DFT results

| Crystal | Space group | Case | Functional | Remark | Calculated band-gap energy [eV] | observed |
|---|---|---|---|---|---|---|
| orthorhombic Ru-Ni-Cu-Al compound Ru4NiCu3Al8 | Amm2, No. 38 | - | PBEsol | - | 0.00 | - |
| monoclinic C6Cl4O2 | P21/c, No. 14 | - | rVV10 | - | 1.22 | - |
| Mn2AlB2 MAB phase | Cmmm | -1.2% biaxial strain in the (001) plane | HSE06 | - | 0.00 | unstrained Mn2AlB2 (Cmmm): band gap 0 eV (metallic, no gap) |
| monoclinic Sn5GePb4 | Cm, No. 8 | - | r²SCAN | - | 0.00 | - |
| hexagonal Ga2TeSe | P63mc, No. 186 | - | evGW@r2SCAN | - | 1.56 | GaTe0.5Se0.5 (alloy, monoclinic, C2/m): band gap 1.8 eV (nanostructure, photoluminescence) |
| orthorhombic potassium niobium sulfide (KNbS3) | Amm2, No. 38 | - | B3PW91 | doubtful: the step to a band edge, which was taken from another method's bands, may not hold here | 0.96 | - |
| orthorhombic hafnium sulfide (HfS3) | Cmcm, No. 63 | - | HLE17 | - | 1.51 | HfS3 (monoclinic P2_1/m, P21/m): band gap 2.45 eV (single crystal, UV-VIS absorption) |
| monoclinic C3BrN | P21/m, No. 11 | - | HSE06+D3 | - | 4.90 | - |
| tetragonal Ir4La2GeSi3 | P-4m2, No. 115 | -3.6% equibiaxial strain in (001) | HSE06 | - | 0.00 | - |
| orthorhombic TaInAgLiTe4 | P222, No. 16 | - | HSE06 | - | 0.00 | - |
| tetragonal Cs2TeO2F4 | I4/mmm, No. 139 | at a pressure of 1 GPa | HSE06 | - | 5.33 | - |
| tetragonal SrSb4O6Br2 | I4/mmm, No. 139 | +0.75% equibiaxial strain in (001) | rVV10 | - | 0.00 | - |